DFT results

Experimentally, InAs (wurtzite, P63mc) has a band gap of 0.44 eV (nanostructure, 300 K, polarized photocurrent spectroscopy). According to HSE06 hybrid DFT, Ag on the In site (Ag_In) in wurtzite indium arsenide [#186] (1 in 18) has a calculated widest gap near the Fermi level of 0.235 eV and a calculated gap between filled and empty levels of 0.000 eV.
Measurements on undoped AgAlO2 (3-layer polytype, R-3m) find a band gap of 3.2 eV (powder, diffuse reflectance). According to TASK, Te on the Ag site (Te_Ag) in 3R-silver aluminate (14.3% Te) has a calculated widest gap near the Fermi level of 1.540 eV and a calculated gap between filled and empty levels of 0.000 eV.
According to HSE06 hybrid DFT, In substituting for Mg (site 2 of 2) in Mg2ZnSn5O8 [Pmm2] (1 in 4) has a calculated widest gap near the Fermi level of 1.309 eV and a calculated gap between filled and empty levels of 0.000 eV.
At the DFT-LDA level, Sb on the Ge site (Sb_Ge) in monoclinic Li₂SnGeS₄ [#8] (1 in 4) (remark: doubtful) shows a calculated widest gap near the Fermi level of 0.663 eV.
According to AM05, a neutral Zn-site vacancy (V_Zn) (site 2 of 2) in a sheet of Zn₂In₂S₅ (36-atom cell) (remark: doubtful: the moment doesn't fit the electron count, so bands are partly filled on this k-mesh) has a calculated widest gap near the Fermi level of 0.442 eV and a calculated gap between filled and empty levels of 0.000 eV.
When Cu2Nb8O21 (C2/m) is measured, the band gap is 1.65 eV (powder, UV-vis diffuse reflectance). According to HSE06 hybrid DFT, Cu2Nb8O21 [C2/m] has a calculated widest gap near the Fermi level of 2.272 eV and a calculated gap between filled and empty levels of 2.272 eV.
At the HSE06 hybrid DFT level, Bi on the Zn site (Bi_Zn) (site 2 of 3) in trigonal Be₄CdZn₃Te₈ [#156] (11.1% Bi) shows a calculated widest gap near the Fermi level of 1.560 eV and a calculated gap between filled and empty levels of 0.000 eV.
At the HSE06+D3(BJ) level, Cd on the In site (Cd_In) (site 2 of 2) in triclinic InTeH [#1] (1 in 8) shows a calculated widest gap near the Fermi level of 1.447 eV and a calculated gap between filled and empty levels of 0.000 eV.
Measurements on undoped PtS2 (P-3m1) find a band gap of 0.95 eV. At the HSE06+D3(BJ) level, vanadium on the Pt site in 1T-platinum disulfide [#164] (11.1% V) (remark: doubtful: the moment doesn't fit the electron count, so bands are partly filled on this k-mesh) shows a calculated widest gap near the Fermi level of 0.757 eV, a calculated gap between filled and empty levels of 0.000 eV, a net spin moment of the cell of 1.991 μB and a largest spin moment on one atom of 1.833 μB.
At the DD-RSH-CAM level, trigonal CsFeS₂O₈ [#147] (remark: not the ground state) shows a calculated widest gap near the Fermi level of 6.912 eV, a calculated gap between filled and empty levels of 6.912 eV and a largest spin moment on one atom of 4.532 μB.
According to HSE06 hybrid DFT, Si substituting for Ga (site 1 of 2) in GaAlBAs3 [Pm] (1 in 4) has a calculated widest gap near the Fermi level of 1.228 eV and a calculated gap between filled and empty levels of 0.000 eV.
According to optB88-vdW, the neutral Se self-interstitial (Seᵢ) in monoclinic CaMg₅Se₆ [#12] (36-atom cell) has a calculated widest gap near the Fermi level of 2.215 eV and a calculated gap between filled and empty levels of 2.215 eV.
According to DD-r2SCANH, S on the I site (S_I) (2-fold site) in triclinic polonium tetraiodide [#2] (1 in 24) (remark: doubtful) has a calculated widest gap near the Fermi level of 1.575 eV.
According to PBEsol0, a neutral O vacancy (site 7 of 8) in TiGeO4 [Cm] (36-atom cell) has a calculated widest gap near the Fermi level of 3.648 eV and a calculated gap between filled and empty levels of 3.648 eV.
According to TASK, monoclinic Ca₆S₅ [#12] has a calculated widest gap near the Fermi level of 2.637 eV and a calculated gap between filled and empty levels of 1.102 eV.
At the GW (G0W0@r2SCAN) level, Cd substituting for Mg in Li2Mg2BiAs [P-4m2] (1 in 8) shows a calculated widest gap near the Fermi level of 1.213 eV and a calculated gap between filled and empty levels of 1.213 eV.
At the N12 level, monoclinic ZnAu₂F₈ [#14] shows a calculated widest gap near the Fermi level of 1.924 eV and a calculated gap between filled and empty levels of 1.924 eV.
According to LDA (VWN), a neutral S antisite on the Hf site (S_Hf) in orthorhombic YAgHfS₄ [#74] (28-atom cell) has a calculated widest gap near the Fermi level of 0.312 eV and a calculated gap between filled and empty levels of 0.312 eV.
According to r2SCAN meta-GGA, CsNa2YBr6 [R3] has a calculated widest gap near the Fermi level of 4.872 eV and a calculated gap between filled and empty levels of 4.872 eV.
At the SCAN0 level, Cd on the Ta site (Cd_Ta) in monoclinic lanthanum tantalate (1 in 4) shows a calculated widest gap near the Fermi level of 2.310 eV, a calculated gap between filled and empty levels of 2.184 eV, a net spin moment of the cell of 2.997 μB and a largest spin moment on one atom of 0.698 μB.
At the DFT (PBEsol) level, Sn substituting for As in B4P2AsSb [Cm] (1 in 4) shows a calculated widest gap near the Fermi level of 0.528 eV and a calculated gap between filled and empty levels of 0.000 eV.
In experiments on Ca2NiWO6 (P21/c), the ordered moment is 1.94 μB (for Ni, at 10 K, by neutron diffraction, on a powder). At the HSE06 hybrid DFT level, Ca2NiWO6 [P21/c] shows a calculated widest gap near the Fermi level of 4.063 eV, a calculated gap between filled and empty levels of 4.063 eV and a largest spin moment on one atom of 1.755 μB.
In the lab, Ca2Nb2O7 (phase not stated) shows a band gap of 4.3 eV (powder). According to HSE06 hybrid DFT, cubic calcium pyroniobate [#227] has a calculated widest gap near the Fermi level of 2.924 eV and a calculated gap between filled and empty levels of 2.924 eV.
According to HISS, monoclinic MgCdSSe [#8] has a calculated widest gap near the Fermi level of 3.064 eV and a calculated gap between filled and empty levels of 3.064 eV.